Computed values

Calculations on TaInS2 in P-6m2 with r2SCAN meta-GGA yield a lattice parameter a of 3.309 Å, a unit-cell parameter c of 8.820 Å, a ρ_calc of 7.146 g/cm^3 and a mean nearest-neighbor separation of 2.562 Å.
With DFT (PBEsol), we obtain for AgMgP in F-43m, cubic an average volume per atom of 18.4 Å³/atom.
Calculations on Cd2ZnSeTe2 in I-4m2 with B3LYP yield a theoretical smallest direct gap of 1.803 eV.
With r2SCAN+D4, we obtain for Tl in P6_3/mmc, hexagonal (at 1 GPa) an average DOS within approximately ±0.2 eV of the Fermi level of 0.402 states/eV per atom and a Fermi velocity averaged over the Fermi surface of 11.68 10⁵ m/s.
With r2SCAN meta-GGA, we obtain for bcc Ba an average volume per atom of 65.3 Å³/atom. Measurements on it find a volume of 62.50 Å³/atom (5 K, diffraction).
Calculations on NaCl-type CaS (+0.8% biaxial strain in the (111) plane) with DFT-LDA yield an average volume per atom of 21.8 Å³/atom. In the lab, unstrained CaS (Fm-3m) shows a volume of 23.03 Å³/atom (diffraction).
With DFT (PBEsol), we obtain for Al2Cu in Immm, orthorhombic a bulk modulus B0 of 108 GPa. When Al2Cu (I4/mcm) is measured, the bulk modulus is 117 GPa (powder, equation of state fit).
Calculations on Al2PSb in P3m1 (-4.5% biaxial strain in the (0001) plane, other dimensions held) with PBE+D3(BJ) yield a strain energy per atom of 55.31 meV per atom and an average in-plane stress (σxx + σyy)/2 (tensile > 0) of -8.864 GPa.